| Crystal | Symmetry | Case | Functional | Remark | top zone-centre optical mode [1/cm] | expt. |
|---|---|---|---|---|---|---|
| MnAlF5 | Immm | +0.8% biaxial strain in the (100) plane | HSE06 | without LO-TO splitting | 670 | - |
| delafossite copper(I) aluminate | R-3m | - | rigid-ion Morse (force field) | without LO-TO splitting | 944 | highest zone-centre phonon = 767.2 cm⁻¹ (rhombohedral delafossite, Raman spectroscopy) |
| Sr2MgI6 | C2/m | - | rVV10 | without LO-TO splitting | 205 | - |
| SnSe2 | R-3m | at 3 GPa | r2SCAN+rVV10 | without LO-TO splitting | 258 | - |
| La4Pt | P2/m | - | r2SCAN | without LO-TO splitting | 129 | - |
| ordered Rb0.5Na0.5NbO3 | Pm | - | r2SCAN | without LO-TO splitting | 826 | - |
| FeSi-type ruthenium monosilicide | P213 | +0.5% [110] uniaxial strain | PET-MAD-S 1.6 (machine-learned potential) | without LO-TO splitting | 405 | - |
| NbNi2Cu | I4/mmm | - | MACE-MPA-0 (machine-learned potential) | without LO-TO splitting | 245 | - |
| GaAl3AsSb3 | Amm2 | at 1 GPa | r2SCAN | without LO-TO splitting | 359 | - |
| MoCo8 | I4/mmm | - | PET-OMat-S (machine-learned potential) | without LO-TO splitting | 259 | - |
| PtPd2 | Cmcm | - | r2SCAN | without LO-TO splitting | 214 | - |
| Zr3GeO8 | Pmmm | - | r2SCAN+D3(BJ) | without LO-TO splitting | 847 | - |